Formula  Symmetry  Case  Functional  Remark  Result  measured
Ni3Al4  No. 12  Pd_{Ni} center (next to 10 Al and 2 Ni), Pd doping level: 8.33%  r²SCAN  -  DOS near EF (about ±0.4 eV) 0.247 states/eV per atom  -
Ta  Im-3m  Ti substituting for Ta, 1 in 32  GGA-PBE  -  DOS near EF (about ±0.4 eV) 1.347 states/eV per atom  -
fluorite-type Al2Cu  Fm-3m  -  PBEsol+D3(BJ)  -  DOS near EF (about ±0.4 eV) 0.276 states/eV per atom  -
NiAs-type ScTe  No. 194  Ti_{Sc} center, +1% biaxial strain in the (0001) plane, 1/18 doping  r²SCAN  -  DOS near EF (about ±0.4 eV) 0.670 states/eV per atom; spin polarization near EF 1.66 %; net magnetic moment of the simulation cell (spin only) 1.67 Bohr magnetons; highest spin moment of any atom 1.464 Bohr magnetons  -
Zr2AlC MAX phase  No. 194  B_{C} center, site fraction 1/8  GGA-PBE  -  DOS near EF (about ±0.4 eV) 0.442 states/eV per atom  -
C1b MnAuSb  -  -  GGA-PBEsol  not the ground state  DOS near EF (about ±0.4 eV) 0.499 states/eV per atom; spin polarization near EF -41.38 %; highest spin moment of any atom 4.091 Bohr magnetons  ordered moment = 4.2 μB (for Mn)
Ti3VSi2Ge2  No. 47  Al_{Ge} center, (001) biaxial strain ε∥ = -1.6% (ordered-cell indexing), 12.5% Al  GGA-PBE  -  DOS near EF (about ±0.4 eV) 0.693 states/eV per atom  -
Ta3Mo5  No. 229  -  AM05  -  DOS near EF (about ±0.4 eV) 0.530 states/eV per atom  -